Simulation summary

Task: estimate the HSE06 result for Au2Ga2S3Se [C2] (remark: without LO-TO splitting).
Answer: maximum zone-center phonon frequency (no LO-TO splitting) 349 cm^-1

Q: What does PBEsol give for ε-FeSi-type nickel monosilicide (-2.4% strain applied along the [111] axis) (remark: without LO-TO splitting)?
A: The maximum zone-center phonon frequency (no LO-TO splitting) is 396 cm^-1.
When NiSi (Pnma) is measured, the highest zone-centre phonon is 398 cm⁻¹ (film, Raman scattering at room temperature).

Task: estimate the PBEsol result for ordered Sc0.4Ga0.2Al0.4N [R3m] (remark: without LO-TO splitting).
Answer: maximum zone-center phonon frequency (no LO-TO splitting) 730 cm^-1

Task: estimate the PET-MAD-S 1.6 (machine-learned potential) result for As1 Bi1 Mo1 [Cmc21] (remark: without LO-TO splitting).
Answer: maximum zone-center phonon frequency (no LO-TO splitting) 247 cm^-1

Task: estimate the PBEsol result for Mo3 Ti1 V4 [P4/mmm] (remark: without LO-TO splitting).
Answer: maximum zone-center phonon frequency (no LO-TO splitting) 285 cm^-1

Task: estimate the PBEsol result for O4 Rb3 Re1 [I-42m] (with the lattice vectors of Cs3ReO4) (remark: without LO-TO splitting).
Answer: maximum zone-center phonon frequency (no LO-TO splitting) 820 cm^-1

Task: estimate the r2SCAN result for magnesium scandium selenide [I-42m] (with the lattice vectors of MgAl2Se4) (remark: without LO-TO splitting).
Answer: maximum zone-center phonon frequency (no LO-TO splitting) 352 cm^-1

Q: What does r2SCAN give for ordered AlP0.4As0.4Sb0.2 [Imm2] (remark: without LO-TO splitting)?
A: The maximum zone-center phonon frequency (no LO-TO splitting) is 427 cm^-1.

Task: estimate the N12 result for Ag1 Cd1 H6 Ir1 [F-43m] (with the lattice vectors of NaCdIrH6) (remark: without LO-TO splitting).
Answer: maximum zone-center phonon frequency (no LO-TO splitting) 2066 cm^-1

Q: What does r²SCAN+rVV10 give for Ca3 S4 Sb2 Te2 [R-3m] (remark: without LO-TO splitting)?
A: The maximum zone-center phonon frequency (no LO-TO splitting) is 317 cm^-1.

Task: estimate the GFN1-xTB (tight binding) result for Mo1 S4 Zr1 [Pmmn] (+1.2% strain applied along the [100] axis) (remark: doubtful: it relaxed to a cell whose proportions differ from the given one's by over 8%; without LO-TO splitting).
Answer: maximum zone-center phonon frequency (no LO-TO splitting) 337 cm^-1

Q: What does r2SCAN give for F7 Ga2 K1 [Cmmm] (with the lattice vectors of KSc2F7) (remark: without LO-TO splitting)?
A: The maximum zone-center phonon frequency (no LO-TO splitting) is 512 cm^-1.

Task: estimate the rVV10 result for Cl2 Nb1 S2 [C2/m] (remark: without LO-TO splitting).
Answer: maximum zone-center phonon frequency (no LO-TO splitting) 561 cm^-1

Q: What does PET-OMat-S (machine-learned potential) give for LiNbO3-type magnesium titanate (remark: without LO-TO splitting)?
A: The maximum zone-center phonon frequency (no LO-TO splitting) is 766 cm^-1.
As measured, MgTiO3 (R-3) has a highest zone-centre phonon of 714 cm⁻¹ (powder, 293 K, Raman spectroscopy).

Q: What does LDA give for Ge5 Sn1 [Imm2] (remark: without LO-TO splitting)?
A: The maximum zone-center phonon frequency (no LO-TO splitting) is 285 cm^-1.

Task: estimate the GFN1-xTB (tight binding) result for ordered Sn0.1Ge0.3Si0.6 [Imm2] ((100) biaxial strain, ε_∥ = +3%, ε_⊥ = 0) (remark: without LO-TO splitting).
Answer: maximum zone-center phonon frequency (no LO-TO splitting) 380 cm^-1

Q: What does SevenNet-l3i5+D3(BJ) (machine-learned potential) give for Ge1 In1 Sb1 Se1 [P3m1] (remark: without LO-TO splitting)?
A: The maximum zone-center phonon frequency (no LO-TO splitting) is 225 cm^-1.

Task: estimate the r2SCAN result for Ga1 K1 S4 Sn1 [I-4] (+0.75% (001) biaxial strain) (remark: without LO-TO splitting).
Answer: maximum zone-center phonon frequency (no LO-TO splitting) 368 cm^-1

Q: What does PBEsol give for As2 Na2 Sn1 [P-3m1] (remark: without LO-TO splitting)?
A: The maximum zone-center phonon frequency (no LO-TO splitting) is 192 cm^-1.

Task: estimate the MACE-MPA-0 (machine-learned potential) result for Co3 Cu1 Ni2 [P4/mmm] (remark: without LO-TO splitting).
Answer: maximum zone-center phonon frequency (no LO-TO splitting) 252 cm^-1

Q: What does SevenNet-0+D3(BJ) (machine-learned potential) give for Sr2ScTaO6 [R-3] (remark: without LO-TO splitting)?
A: The maximum zone-center phonon frequency (no LO-TO splitting) is 814 cm^-1.

Task: estimate the PET-OMat-S (machine-learned potential) result for Mo4Pt3Ag [Cmm2] (remark: without LO-TO splitting).
Answer: maximum zone-center phonon frequency (no LO-TO splitting) 221 cm^-1

Q: What does PBEsol give for Al2 As3 Ga1 [P3m1] (+0.8% (11-20) biaxial strain) (remark: without LO-TO splitting)?
A: The maximum zone-center phonon frequency (no LO-TO splitting) is 364 cm^-1.

Q: What does rigid-ion Morse (force field) give for BaCu2O2 [I41/amd] (+1.5% shear strain between [100] and [001]) (remark: doubtful: it relaxed to a cell whose proportions differ from the given one's by over 8%; without LO-TO splitting)?
A: The maximum zone-center phonon frequency (no LO-TO splitting) is 671 cm^-1.

Task: estimate the HSE06 result for Cl1 F5 Si2 [I4mm] (remark: without LO-TO splitting).
Answer: maximum zone-center phonon frequency (no LO-TO splitting) 939 cm^-1

Task: estimate the HSE06 result for Ba1 Mg1 Si1 Sn2 [I-4m2] (with the lattice vectors of BaMgGaSn2) (remark: without LO-TO splitting).
Answer: maximum zone-center phonon frequency (no LO-TO splitting) 229 cm^-1

Q: What does GFN1-xTB (tight binding) give for ordered InP0.25As0.5Sb0.25 [R3m] (remark: without LO-TO splitting)?
A: The maximum zone-center phonon frequency (no LO-TO splitting) is 326 cm^-1.

Q: What does MACE-MPA-0+D3(BJ) (machine-learned potential) give for ordered Cd0.2Zn0.8Se0.8Te0.2 [Imm2] (remark: without LO-TO splitting)?
A: The maximum zone-center phonon frequency (no LO-TO splitting) is 231 cm^-1.

Q: What does HSE03 give for Mn2AuGe [P4/mmm] (remark: without LO-TO splitting)?
A: The maximum zone-center phonon frequency (no LO-TO splitting) is 196 cm^-1.

Task: estimate the LDA result for As2 In4 N1 Sb1 [I-4] (remark: without LO-TO splitting).
Answer: maximum zone-center phonon frequency (no LO-TO splitting) 471 cm^-1

Q: What does HSE06 give for HfV2O4 [Imma] (remark: without LO-TO splitting)?
A: The maximum zone-center phonon frequency (no LO-TO splitting) is 700 cm^-1.

Task: estimate the r2SCAN result for Ba3 Mg1 O1 [Pm-3m] (+2% (001) biaxial strain) (remark: without LO-TO splitting).
Answer: maximum zone-center phonon frequency (no LO-TO splitting) 164 cm^-1